According to DFT (r2SCAN), rhombohedral Li<sub>5</sub>Sn<sub>2</sub> in R-3m has a calculated E<sub>g</sub> of 0.00 eV.
At the DFT-LDA level, monoclinic Bi<sub>4</sub>S<sub>3</sub>Se<sub>3</sub> in Pm shows a harmonic mean of the directional hole effective masses of 1.320 m_e.
According to r2SCAN+D3(BJ), a two-dimensional crystal of monoclinic BiSbSeTe<sub>2</sub> in Pm (1-layer) (remark: doubtful) has a valence band maximum below the vacuum level of 5.12 eV.
According to HSEsol, the (110) surface of chalcopyrite CuInSe2 in I-42d (6.1 Å film) has an electron affinity χ of 4.45 eV. Measurements on CuInSe2 (I-42d) find an electron affinity of 4.58 eV.
At the DFT (PBEsol) level, neutral Pb on the Ti site (PbTi) in tetragonal PbTiO<sub>3</sub> (30-atom simulation cell) shows an average outward breathing displacement of the defect's nearest neighbours of 0.154 Å and a maximum host-atom displacement of 0.238 Å.
At the DFT (PBEsol) level, the (001) surface of B20 MnSi in P213 (6.7 Å film) shows a near-Fermi-level density of states (DOS, window half-width ≈ 0.2 eV) of 0.603 states/eV per atom, a spin polarisation of the electronic states near the Fermi level of -38.20 % and a largest on-site spin moment of 2.698 μ_B.
According to DFT (PBE), Nb2WMo2 in C2/m has a near-Fermi-level density of states (DOS, window half-width ≈ 0.2 eV) of 0.527 states/eV per atom.
At the DFT (PBE) level, a neutral B-on-As antisite in cubic BAs in F-43m (54-atom cell) shows a calculated largest gap near E<sub>F</sub> of 1.071 eV and a calculated E<sub>gap</sub> (HOMO-LUMO) of 0.000 eV. In the lab, undoped BAs (zincblende, F-43m) shows a band gap of 1.82 eV.
At the DFT (PBEsol) level, the (10-11) surface of Sn4As3 in R-3m (7.0 Å film) (remark: doubtful) shows a near-Fermi-level density of states (DOS, window half-width ≈ 0.2 eV) of 0.284 states/eV per atom.
According to DFT (PBEsol), Al substituting for Hg in Cd2HgS3 in I-4m2 (1 in 5) has a lattice constant a of 4.138 Å, a cell parameter along the c axis of 17.41 Å, a mean distance between the dopant and its 4 nearest neighbours of 2.290 Å and a volume change per atom of -0.829 %.
At the PET-OMat-S (machine-learned potential) level, the (010) surface of Sb4SeTe5 in Cm (6.3 Å film) shows a γ<sub>surf</sub> of 0.26 J/m^2.
According to DFT-LDA, monoclinic Y<sub>2</sub>SiGeO<sub>7</sub> in Cm (remark: doubtful: it includes the strain energy of another functional's geometry) has a formation energy per atom of -3.27 eV/atom.
According to PBE0, BiSb3SeTe5 in Cm has a calculated E<sub>g</sub> of 0.74 eV.
At the WC level, the (100) TiAl3-type VPd<sub>3</sub> surface (film thickness 7.6 Å) (remark: doubtful) shows a γ<sub>surf</sub> of 2.27 J/m^2.
At the DFT (PBE) level, monoclinic Pb<sub>8</sub>SSe<sub>3</sub>Te<sub>4</sub> in C2/m shows a formation energy per atom of -0.49 eV/atom.
According to TPSS, a neutral missing Sc atom (VSc) (site 2 of 2) in monoclinic YSc<sub>2</sub>In<sub>2</sub>N<sub>5</sub> in Cm (30-atom simulation cell) (remark: doubtful: the moment doesn't fit the electron count, so bands are partly filled on this k-mesh) has a net magnetic moment of the simulation cell (spin only) of 2.383 μ_B and a largest on-site spin moment of 0.246 μ_B.
At the optB86b-vdW level, a sheet of C in R-3m (4 layers) (remark: doubtful) shows an electron work function of 4.42 eV. Measurements on C (P63/mmc) find a work function of 4.8 eV (film, 7 layers, Kelvin probe force microscopy in ultra-high vacuum).
At the DFT (PBEsol) level, the (10-10) trigonal Pb<sub>6</sub>S<sub>5</sub>Se surface in P-3m1 (film thickness 10.9 Å) shows a γ<sub>surf</sub> of 0.46 J/m^2.
According to DFT (r2SCAN), Zn substituting for Al (next to 9 Al and 2 Ru) in RuCuAl12 in Amm2 (1 in 48) has a mean distance between the dopant and its 11 nearest neighbours of 2.833 Å and a volume change per atom of -0.061 %.
According to WC, the (001) surface of ZrGeO4 in I41/a (5.3 Å film) (remark: doubtful: it includes the strain energy of another functional's geometry) has a γ<sub>surf</sub> of 1.19 J/m^2.
According to DFT (r2SCAN), a neutral missing Hf atom (VHf) in monoclinic TiHf<sub>2</sub>NbO<sub>8</sub> in C2/m (36-atom cell, chemical potentials of the pure elements) (remark: doubtful: it includes the strain energy of another functional's geometry) has a formation energy E<sub>f</sub> of 7.51 eV.
According to DFT (PBEsol), rhombohedral CoNiSi<sub>4</sub> in R-3m has a lattice constant a of 3.771 Å, a cell parameter along the c axis of 18.48 Å, a calculated density of 5.032 g/cm³, a nearest-neighbor distance averaged over all atoms of 2.291 Å and a shortest interatomic contact of 2.276 Å.
According to DFT (PBEsol), spinel Sc<sub>2</sub>ZnS<sub>4</sub> has a lattice constant a of 10.40 Å, a calculated density of 3.347 g/cm³, a nearest-neighbor distance averaged over all atoms of 2.395 Å and a mean bond length at the Zn site for 4-fold coordination of 2.331 Å. As measured, it has a = 10.483 Å (spinel).
According to PBE+D3(BJ), a Ge-for-Al substitution (GeAl) (site 7 of 8) in monoclinic Al<sub>8</sub>Se<sub>5</sub>S<sub>3</sub> in Pm (1 of 16 replaced) has a lattice constant a of 6.320 Å, a b lattice parameter of 3.654 Å, a cell parameter along the c axis of 16.09 Å, a mean distance between the dopant and its 4 nearest neighbours of 2.496 Å and a volume change per atom of -1.112 %.